Computed values

When AuInCr4Te8 (F-43m) is calculated with GGA-PBEsol, the density is 6.888 g/cm³, the mean distance to the nearest neighbour is 2.704 Å, the lattice constant a is 11.41 Å and the mean distance from the Te site to its 4 nearest neighbours is 2.715 Å.
We ran revPBE on PtNiSi (F-43m) (at p = 10 GPa) and found that its density of states within about 0.2 eV of the Fermi level is 0.601 states/eV per atom and its mean Fermi velocity is 6.752 10⁵ m/s.
We ran r²SCAN+rVV10 on rutile NiF2 (P4_2/mnm) ((001)-plane biaxial strain: +1.6%) and found that its largest spin moment on one atom is 1.741 μB. Experiment gives unstrained NiF2 (rutile with small orthorhombic distortion below TN, P42/mnm) an ordered moment of 1.96 μB (single crystal, for Ni, 10 K, high-energy nonresonant magnetic x-ray diffraction).
We ran PET-MAD-S 1.6 (machine-learned potential) on Sr2HfTiO6 (Pmm2) and found that its volume is 13.1 Å³/atom.
We ran optB86b-vdW on MoN (I4/mmm) and found that its mean Fermi velocity is 4.870 10⁵ m/s.
When LiBS2 (R3m) (at p = 2 GPa) is calculated with GGA-PBE, the lattice constant a is 3.342 Å, the lattice constant c is 18.50 Å, the density is 2.279 g/cm³, the mean distance to the nearest neighbour is 1.964 Å, the shortest distance from B to its first shell of neighbours is 1.760 Å and the longest distance from B to its first shell of neighbours is 1.760 Å.
We ran LDA on SnSiS2Se2 (P2/m) (at the lattice parameters of SnGeS2Se2) and found that its computed smallest direct gap is 0.611 eV.
When InB3N4 (Imm2) (at p = 3 GPa) is calculated with rev-vdW-DF2, the lattice constant a is 2.689 Å, the lattice constant c is 5.131 Å, the density is 4.182 g/cm³, the mean distance to the nearest neighbour is 1.529 Å and the mean distance from the In site to its 3 nearest neighbours is 1.889 Å.